formula	space group	experiment	theory	bulk modulus [GPa]
VSnS4	Imma	-	MACE-MPA-0 (machine-learned potential)	41
niobium mononitride	No. 109	NbN (hexagonal epsilon-NbN, P63/mmc): bulk modulus = 373.3 GPa (ceramic, 300 K, ultrasonic interferometry)	r2SCAN meta-GGA	332
aluminum nitride	-	bulk modulus = 211 GPa	PET-OMat-S (machine-learned potential)	190
B3InN4	No. 215	-	PET-MAD-S 1.6 (machine-learned potential)	288